First-principles data

Calculations on Cu₆B₁₂O₂₅ (C2) with r2SCANh yield a ΔE_f of -2.05 eV atom⁻¹.
With PBEsol+DMFT at 600 K with a fixed double counting, paramagnetic, we obtain for V₂Nb₄Si₅ (Ibam) an E_g (DMFT, paramagnetic) of 0.0 eV, a m*/m_band (DMFT) of 1.20, a Sommerfeld parameter γ per f.u. in dynamical mean-field theory (DMFT) of 19.0 mJ/(mol K²), a largest equal-time local moment along one axis in DMFT of 1.84 μB and a maximum persistent local magnetic moment along one axis in the paramagnetic state (DMFT) of 0.20 μB.
Calculations on Zr₃MnN₅ (C2/m) with r2SCAN yield a maximum local magnetic moment of 3.21 μB, a magnetization of 0.00 T, a modulus of the electron spin polarization P(E_F) of 0.00 % and an E(lowest non-FM order) − E(FM) of -45 meV per magnetic atom.
With r2SCAN, we obtain for RuMnAs (P-62m) a volume of 14.8 Å3/atom. Experiment gives it a volume of 14.76 Å³/atom (diffraction).
Calculations on BiRuF7 (P21/c) with r2SCAN+rVV10 yield a ΔE_f of -2.28 eV atom⁻¹.
Calculations on WAlO₃ (R-3) with r2SCAN yield a ΔE_f of -2.43 eV atom⁻¹.
With HSE06, we obtain for BaNdAgTe3 (Cmcm) (remark: 4f levels left out) a computed bandgap of 1.31 eV.
With r2SCAN+rVV10, we obtain for CuF₃ (R-3) a computed lowest direct bandgap of 2.13 eV.
Calculations on ZrCu₂O₃ (I4/mmm) with r2SCAN yield a crystal density of 5.49 g/cc, an energy above the convex hull of competing phases of 279 meV/atom, a cohesive energy of 5.52 eV atom⁻¹ and a DOS at the Fermi level of 0.08 per eV per atom.
Calculations on PtO(NO3)2 (P21/c) with HSE06+D3 yield a ΔE_f of -0.17 eV atom⁻¹.
With r2SCAN+rVV10, we obtain for LiKS (P4/nmm) a magnetic moment of 0.00 μB per atom.
With r2SCAN+U, we obtain for InMnYO₅ (Cm) a volume of 11.9 Å3/atom.
With r2SCAN+rVV10, we obtain for SnNbF6 (I4/m) a ΔE_f of -2.89 eV atom⁻¹.
With HSE06, we obtain for B6O (R-3m) a computed bandgap of 2.82 eV.
Calculations on the (010) surface of FeKO₂ (Pbca) with r2SCAN yield a surface energy per unit area of 0.99 J m⁻².
Calculations on Cu₂Mn (P4/nmm) with r2SCAN yield a magnetic moment of 0.00 μB per atom.
Calculations on IrYLaO₅ (C2/m) with r2SCAN yield a volume of 14.0 Å3/atom.
With r2SCAN, we obtain for Y₅N₄ (R-3m) a magnetic moment of 0.00 μB per atom.
Calculations on WAg₂CaS₄ (P-1) with r2SCAN yield a volume of 20.8 Å3/atom.
Calculations on Zn4As2Se (P-4m2) with r2SCAN+rVV10 yield a computed lowest direct bandgap of 0.62 eV.
With r2SCAN, we obtain for GaAu₃BaS₄ (Pc) a ΔE_f of -0.87 eV atom⁻¹.
Calculations on Cr₂YAs₃ (I4/mmm) with r2SCAN+rVV10 yield a computed bandgap of 0.00 eV.
With r2SCAN, we obtain for In₂CaO₂ (Cm) a ΔE_f of -1.81 eV atom⁻¹.
With r2SCAN, we obtain for W₃Sr (P-3m1) (remark: the magnetic order is undecided) a magnetic moment of 0.01 μB per atom.
With r2SCAN+rVV10, we obtain for Zn2Nb2Se5 (P-3m1) a ΔE_f of -0.76 eV atom⁻¹.
Calculations on the (10-11) surface of WNa₆O₆ (R-3) with r2SCAN yield a surface energy per unit area of 0.58 J m⁻².
Calculations on alpha-quartz GeO₂ with r2SCAN+U yield a crystal density of 4.26 g/cc. As measured, it has a density of 4.25 g/cm³ (hexagonal, 298 K).
With r2SCAN, we obtain for BaGeSi (Pnma) a volume of 30.2 Å3/atom.
Calculations on LiCaNdF6 (P3) with r2SCAN0 yield a ΔE_f of -4.17 eV atom⁻¹.
With r2SCAN+U, we obtain for Ti₂Zn₂O₅ (P2/m) (remark: the magnetic order is undecided) a magnetic moment of 0.14 μB per atom.
Calculations on SrCsSb (P4/nmm) with G0W0@r2SCAN (with r2SCAN's spin-orbit coupling added) yield a computed direct bandgap E_g,dir (G0W0 with SOC) of 2.42 eV and a lowest direct bandgap relative to the fundamental bandgap (one-shot GW with spin-orbit interaction) of 0.00 eV.
Calculations on Cu₃Ir₇Ta₃₀ (Pmmm) (compare: mixture) with RPBE yield a V_RPBE of 17.41 Å3/atom and a formation energy computed using the RPBE functional of -0.305 eV atom⁻¹.